DFT results

With PBEsol, we obtain for Sn2PbSi5 (Cmm2) an E_f of 0.2 eV atom⁻¹.
Calculations on Mg2Si2PSb3 (C2) with SevenNet-l3i5 (machine-learned potential) yield a Debye characteristic temperature from elastic data of 233.1 K.
Calculations on Tl3AsSe3 (R3m) (at 0.5 GPa) with LDA yield a mean atomic volume of 26 Å3/atom. As measured, Tl3AsSe3 (R3m) at ambient pressure has a volume of 28.50 Å³/atom (diffraction).
With PBEsol, we obtain for RbBeSb (P-6m2) a single-crystal elastic constant C13 of 6.83 GPa, a single-crystal elastic constant C33 of 50.44 GPa, a single-crystal elastic constant C44 of 14.03 GPa, a Poisson's ratio ν_H in the Hill approximation of 0.211, an aggregate compressional wave velocity V_P of 3.911 km/s and an aggregate shear-wave velocity V_S of 2.366 km/s.
With r²SCAN+SOC, we obtain for MgZr3Ir2NiAl2 (Amm2) a mean atomic volume of 17 Å3/atom.
With PET-MAD-S 1.6 (machine-learned potential), we obtain for Cu2HgSnSe2STe (Cm) a modulus of rigidity (Hill average) of 19.74 GPa, a Young's modulus (Voigt–Reuss–Hill average) of 53.06 GPa, a largest normal-mode wavenumber at the simulation cell's Brillouin-zone center of 296.0 cm-1, a mixing energy relative to Cu2HgSnSe3Te and Cu2HgSnS3Te in the Cm structure of -2.891 meV/atom, a Poisson's ratio ν_H in the Hill approximation of 0.344 and an aggregate compressional wave velocity V_P of 3.623 km/s.
Calculations on Sn6S5Se (C2/m) with PBEsol (remark: without LO-TO splitting) yield a highest Γ-point phonon frequency of 208 cm-1.
With HSE06, we obtain for Mo2WRu3Ni6 (C2/m) (ε_biax = -3.6% in the (001) plane) a calculated electronic band gap of 0.0 eV.
Calculations on MoPdNi4 (F-43m) with PET-OMat-S (machine-learned potential) yield a K_0 of 216 GPa.
Calculations on Cs2CaTe2 (Ibam) with OFR2 yield an E_f of -1.4 eV atom⁻¹.
With r²SCAN, we obtain for NaLiTa2S4 (P-3m1) (-1.5% (0001) biaxial strain, out-of-plane dimension fixed) a lowest q = 0 optical phonon frequency ν_opt (minus sign if imaginary) of 48.05 cm-1.
Calculations on MgB2GeO6 (R-3) (+4.5% biaxial strain in the (11-20) plane, other dimensions held) with r²SCAN yield a static dielectric constant of 11.
Calculations on AsSeBr (R3m) with PET-OMat-S+D3(BJ) (machine-learned potential) yield a mean atomic volume of 26 Å3/atom.
Calculations on Cd2Mg4S5Se (R3m) with PBEsol yield an E_f of -1.1 eV atom⁻¹.
With HSE06, we obtain for Cu2SnS3 (Imm2) (+2% (001) biaxial strain, out-of-plane dimension fixed) (remark: doubtful) a calculated electronic band gap of 0.5 eV.
With AK13, we obtain for ordered In0.6Ga0.4P (I-4m2) a m_e* of 0.16 mₑ.
With r²SCAN+rVV10, we obtain for L12 NiPt3 (Pm-3m) a calculated electronic band gap of 0.0 eV.
With PET-OMAD-S (machine-learned potential), we obtain for Ta (Im-3m) (ε_biax = -1.5% in the (111) plane) a mean atomic volume of 18 Å3/atom. In the lab, unstrained Ta (Im-3m) shows a volume of 18.01 Å³/atom (diffraction).
With HSE06, we obtain for Ca2Cu2SbAs (Imma) an E_f of -0.8 eV atom⁻¹.
With r²SCAN, we obtain for WRh2Cu (Pmmm) a calculated electronic band gap of 0.0 eV.
With MACE-MPA-0+D3(BJ) (machine-learned potential), we obtain for BaSr5S2Se4 (Cm) a mean atomic volume of 30 Å3/atom.
Calculations on Mo2RhIr (Pmmm) with PET-MAD-S 1.6 (machine-learned potential) yield a modulus of rigidity (Hill average) of 125.6 GPa, a Young's modulus (Voigt–Reuss–Hill average) of 320.3 GPa, a Poisson's ratio ν_H in the Hill approximation of 0.276, an aggregate compressional wave velocity V_P of 5.425 km/s, an aggregate shear-wave velocity V_S of 3.019 km/s and a Debye characteristic temperature from elastic data of 408.8 K.
Calculations on AlSiTe3 (P-31m) with r²SCAN+rVV10 (remark: without LO-TO splitting) yield a highest Γ-point phonon frequency of 508 cm-1.
Calculations on tetragonal ZrO2 (ε_biax = -2% in the (100) plane) with rigid-ion Morse (force field) (remark: doubtful) yield a mean atomic volume of 11 Å3/atom. As measured, unstrained ZrO2 (P42/nmc) has a volume of 11.13 Å³/atom (diffraction).